Calculations on ordered In₀.₅Ga₀.₅S₀.₅Se₀.₅ in R3m with HSE06@PBE yield a computed smallest valence-to-conduction band gap at the same k-point of 1.204 eV. Calculations on beta-Sn₃N₄ in P6₃/m with HSEsol yield a computed smallest valence-to-conduction band gap at the same k-point of 1.312 eV. As measured, Sn3N4 (γ, spinel, Fd-3m) has a band gap of 1.55 eV. Calculations on K4LiGaF8 in C2/m with HSE06@PBE yield a computed smallest valence-to-conduction band gap at the same k-point of 6.886 eV. Calculations on ScPb₂NbO₆ in Pmm2 (+1.5% [010] uniaxial strain, lateral dimensions fixed) with LDA yield a computed smallest valence-to-conduction band gap at the same k-point of 2.297 eV. Experiment gives unstrained ScPb2NbO6 (alloy, Pm-3m) a band gap of 3.2 eV (optical absorption edge). Calculations on Li2TaNbO6 in P4/m (at 6 GPa) with HSE06@PBE yield a computed smallest valence-to-conduction band gap at the same k-point of 4.180 eV. Calculations on ordered HfSn₀.₅Si₀.₅O₄ in Cmm2 ((010)-plane biaxial strain: -1.5%) with mBJ yield a computed smallest valence-to-conduction band gap at the same k-point of 4.560 eV. Calculations on Hf3SiO8 in C2/m with GW (G0W0@PBE) yield a computed smallest valence-to-conduction band gap at the same k-point of 4.388 eV. With mBJ, we obtain for ZrSnPtSe6 in R3 a computed smallest valence-to-conduction band gap at the same k-point of 1.285 eV. Calculations on zinc-blende AlAs in F-43m with MS2 yield a computed smallest valence-to-conduction band gap at the same k-point of 2.730 eV. Experiment gives it a smallest direct gap of 3.02 eV (300 K). With revPBE, we obtain for Cu₂S in Pn3̄m a computed smallest valence-to-conduction band gap at the same k-point of 1.648 eV. In the lab, Cu2S (γ (chalcocite), P21/c) shows a smallest direct gap of 1.83 eV (film, 300 K, transmission and reflection). Calculations on BeGa2O4 in P21/m with HSE06@PBE yield a computed smallest valence-to-conduction band gap at the same k-point of 4.549 eV. With GLLB-SC, we obtain for TiO2-II in Pbcn (at 6 GPa) a computed smallest valence-to-conduction band gap at the same k-point of 4.961 eV. Experiment gives TiO2 (anatase, I41/amd) at ambient pressure a smallest direct gap of 3.98 eV (experiment quoted from earlier work).